Calculated properties

In the lab, CdCu2S4Si (Pmn21) shows a volume of 19.24 Å³/atom (diffraction). wurtzite-stannite CdCu2S4Si was studied in r²SCAN, where its mean atomic volume equals 19.1 Å³/atom.

Within HSE, AlMnNbRh (#216) is found to have a Hill-averaged Poisson ratio of 0.245, a polycrystalline longitudinal sound velocity of 7.032 km s⁻¹, a speed of sound (shear waves, polycrystal) of 4.086 km s⁻¹ and a Debye temperature from elastic constants of 562.3 K.

Within optPBE-vdW, Ru2Si3Zr (#139) is found to have a DOS within ~0.4 eV of EF of 0.707 states/eV per atom.

Within PET-MAD-S 1.6 (machine-learned potential), AsLi2PSr (#107) (remark: without LO-TO splitting) is found to have a highest optical phonon frequency at Γ of 407 1/cm.

BiSc5Se4 (#71) (+1% biaxial strain in the (001) plane) was studied in r²SCAN, where its longest Bi bond length in the first coordination shell equals 2.943 Å and its (001) out-of-plane strain equals -0.766 %.

Within GGA-PBEsol, CdN2W (#194) (on the lattice of ZnWN2) is found to have a me* of 0.55 m₀.

Within r²SCANh, Cl5Rb2SeV (#107) (on the lattice of Rb2NbSeCl5) is found to have a computed smallest direct gap of 1.810 eV and an optical transition energy (median) of 5.378 eV.

GaMgZn2 (#51) was studied in GGA-PBEsol, where its formation energy equals -0.05 eV/atom.

Experimentally, unstrained Sr2Ta2O7 (Cmc21) has a volume of 13.84 Å³/atom (diffraction). Within r²SCAN, strontium pyrotantalate (Sr2Ta2O7) (#36) (+1% biaxial strain in the (001) plane) is found to have a mean atomic volume of 14.3 Å³/atom.

Within r²SCAN, Mn6BSi2 (P-62m) (spins ferromagnetic) is found to have a net spin moment of 1.98 μB per atom.

Within HISS+SOC, C4H9Cl2F3O3PSeSb (#14) is found to have a computed smallest direct gap of 5.020 eV and a directionally averaged hole effective mass (harmonic mean) of 3.201 m₀.

Cs4Ca4AsPSb2 (Ama2) was studied in GGA-PBEsol, where its me* equals 0.24 m₀.